{"formula": "SrMoF6", "sg": "Fm-3m", "xc": "DFT-PBEsol", "magnetic moment [μB/atom]": 0.25}
{"formula": "barium iron tantalate", "sg": "Fm-3m", "case": "P4/mmm-ordered, unlike-pair fraction 100%", "xc": "mBEEF", "remark": "not the ground state", "magnetic moment [μB/atom]": 0.50}
{"formula": "MnCo2Pd", "sg": "P3m1", "xc": "rMS-RPBEl", "magnetic moment [μB/atom]": 1.87}
{"formula": "RuCo2NiAl4", "sg": "P4/mmm", "case": "+2.4% biaxial strain in the (100) plane, other dimensions held", "xc": "DFT (r2SCAN)", "magnetic moment [μB/atom]": 0.12}
{"formula": "Cd2MnPN4", "sg": "Amm2", "case": "fixed Zn2MnPN4 cell", "xc": "HISS", "magnetic moment [μB/atom]": 0.00}
{"formula": "LaIrSbO6", "sg": "P-31c", "xc": "DFT-PBEsol", "magnetic moment [μB/atom]": 0.11}
{"formula": "Pt4NiCu5", "sg": "P4/mmm", "case": "-1% (001) biaxial strain", "xc": "TM", "magnetic moment [μB/atom]": 0.05}
{"formula": "PdMn", "sg": "P4/mmm", "xc": "WC", "magnetic moment [μB/atom]": 0.00}
{"formula": "PbVF6", "sg": "R-3", "case": "on the lattice of PbMoF6", "xc": "hybrid DFT (HSE06)", "magnetic moment [μB/atom]": 0.12}
{"formula": "FeCo3Pt", "sg": "P2_1/m", "xc": "DFT (r2SCAN)", "magnetic moment [μB/atom]": 1.74}
{"formula": "ZrTa2Fe3", "sg": "P4/mmm", "case": "FM state", "xc": "DFT-PBEsol", "magnetic moment [μB/atom]": 0.32}
{"formula": "Cu2FeAlO4", "sg": "P312", "xc": "hybrid DFT (HSE06)", "magnetic moment [μB/atom]": 0.62}
{"formula": "MnCuS2", "sg": "R-3m", "case": "fixed MnPdS2 cell", "xc": "hybrid DFT (HSE06)", "magnetic moment [μB/atom]": 0.50}
{"formula": "ZrVSnSe6", "sg": "P3m1", "xc": "HSE12", "magnetic moment [μB/atom]": 0.11}
{"formula": "VFePdNi", "sg": "P2/m", "case": "fixed MnFePdNi cell", "xc": "WC", "magnetic moment [μB/atom]": 0.60}
{"formula": "W2CoPtNi2", "sg": "P4mm", "xc": "DFT (LDA)", "magnetic moment [μB/atom]": 0.13}
{"formula": "Ni2Ir4GaAl", "sg": "P4/mmm", "xc": "DFT (LDA)", "magnetic moment [μB/atom]": 0.00}
{"formula": "CrRh4NiGa2", "sg": "P4/mmm", "xc": "TASK", "magnetic moment [μB/atom]": 0.62}
{"formula": "Eu2H3I", "sg": "P-3m1", "xc": "M06-SX", "magnetic moment [μB/atom]": 2.33}
{"formula": "FeCoNi", "sg": "P3m1", "case": "on the lattice of RuCoNi", "measured": "unstrained Fe0.3333Co0.3333Ni0.3333 (alloy, Fm-3m): saturation moment per atom 1.7 μB (5 K, SQUID magnetometry)", "xc": "PBEsol+SOC", "magnetic moment [μB/atom]": 1.64}
{"formula": "NbNi4Co", "sg": "F-43m", "xc": "DFT (LDA)", "magnetic moment [μB/atom]": 0.27}
{"formula": "Fe2Co5Ni5", "sg": "C2/m", "case": "-0.5% biaxial strain in the (010) plane", "xc": "hybrid DFT (HSE06)", "magnetic moment [μB/atom]": 1.65}
{"formula": "YFeB", "sg": "P4/nmm", "xc": "rMS-RPBEl", "magnetic moment [μB/atom]": 0.51}
{"formula": "Nb5CrMn4", "sg": "P4/mmm", "case": "-4.5% (001) biaxial strain", "xc": "DFT-PBEsol", "magnetic moment [μB/atom]": 0.00}